Computed values

At the SevenNet-l3i5 (machine-learned potential) level, Mn2BiAs (P-6m2) shows a lowest ω_opt(Γ) (< 0 if imaginary) of 106.5 cm⁻¹. As measured, unstrained CoSi (P213) has a highest zone-centre phonon of 420 cm⁻¹ (single crystal, infrared reflectivity). At the PET-OMat-S (machine-learned potential) level, CsCl-type cobalt monosilicide (Pm-3m) (lattice parameters set to CoAl values) (remark: without LO-TO splitting) shows a highest optical phonon frequency at Γ of 213 cm⁻¹. In the lab, MoF3 (R-3c) shows a = 5.208, c = 14.409 Å (VF3 type) and a density of 4.64 g/cm³ (hexagonal, 298 K). At the DFT-PBEsol level, MoF3 (R-3c) shows a lattice parameter a of 5.347 Å, a c-axis lattice parameter of 14.29 Å, a theoretical density of 4.307 g/cm3 and a mean distance to the closest neighbouring atom of 2.034 Å. At the DFT-PBE level, Co4NiSi10 (I4/m) shows an electronic DOS in a window of about ±0.4 eV centered on the Fermi energy of 0.293 states/eV per atom. At the EAM (force field) level, PdFe (Pm-3m) (remark: not the ground state) shows a volume of 13.1 Å³ per atom. According to PBE+D3(BJ), Cd2SnGeO6 (R3) (pressurized to 4 GPa) has a computed energy gap of 1.51 eV. According to DFT-PBEsol, ScPb2NbO6 (Amm2) ((100) plane strained biaxially by -4.5%) (remark: doubtful) has a hole effective mass (harmonic mean over directions) of 0.694 m_e. At the PBE+D3(BJ) level, Cu2GaAlS4 (I-4) ((001) plane strained biaxially by +2.25%) shows a computed smallest direct gap of 0.926 eV. At the DFT-PBEsol level, indium oxide (Fdd2) shows a hole effective mass (harmonic mean over directions) of 1.032 m_e. Experiment gives LiVO2 (R-3m) a density of 4.4 g/cm³. According to DFT-PBEsol, LiVO2 (P4/mmm) (remark: not the ground state) has a theoretical density of 4.626 g/cm3, a mean distance to the closest neighbouring atom of 1.928 Å, a lattice parameter a of 2.893 Å, a c-axis lattice parameter of 3.856 Å and a ⟨dNN⟩ (V site, 6-fold coordination) of 2.006 Å. According to DFT-PBE, Fe3Ni5 (Pmm2) has a volume of 11.3 Å³ per atom. According to DFT-PBE, La2Mn2N3Cl3 (P-6m2) (on the lattice of In2Mn2N3Cl3) has a mean distance to the closest neighbouring atom of 2.180 Å and a ⟨dNN⟩ (La site, 3-fold coordination) of 2.305 Å. According to DFT-PBEsol, InAlO3 (R32) ((10-10) plane strained biaxially by -2%) has a volume of 10.3 Å³ per atom. According to DFT-r2SCAN, NbReSi4 (C2/m) ((001) plane strained biaxially by +2.4%) has a computed energy gap of 0.00 eV. At the PW91 level, cadmium diarsenide (I4122) ((001) plane strained biaxially by +3%) (remark: without LO-TO splitting) shows a highest optical phonon frequency at Γ of 246 cm⁻¹. At the DFT-PBEsol level, Mo2Ni (Fm-3m) (pressurized to 3 GPa) shows an electronic DOS in a window of about ±0.2 eV centered on the Fermi energy of 1.233 states/eV per atom and an average band velocity magnitude at EF of 3.654 10⁵ m/s. At the DFT (LDA) level, VZrS2Te2 (P-6m2) shows a net magnetization of 0.00 μ_B/atom. According to DFT-r2SCAN, Cu2ZnHfSe4 (I-42m) has an E_f of -0.76 eV atom⁻¹. According to RPBE, In2Sn5 (C2/m) (remark: doubtful: it includes the strain energy of another functional's geometry) has an E_f of 0.05 eV atom⁻¹. At the DFT-PBEsol level, Sr3TiRuO7 (I4mm) ((110) plane strained biaxially by -3%) (remark: doubtful) shows a net magnetization of 0.03 μ_B/atom. At the DFT-r2SCAN level, Ni4SiGe3 (Pm) (uniaxial [010] strain of +1%) shows a volume of 13.0 Å³ per atom. At the DFT-PBE level, ScGaAl2N4 (Cm) ((010) plane strained biaxially by +2.4%) shows a longest center-to-vertex distance in the Ga coordination polyhedron of 2.079 Å and a strain perpendicular to the (010) plane of -1.448 %. According to DFT-PBEsol, GaB4P5 (Cm) ((001) plane strained biaxially by +2.4%) has a hole effective mass (harmonic mean over directions) of 0.316 m_e, an E_strain of 14.77 meV atom⁻¹ and a ⟨σ∥⟩ (tension positive) of 7.402 GPa. At the AM05 level, CoZnTe2 (P-3m1) shows a computed energy gap of 0.00 eV.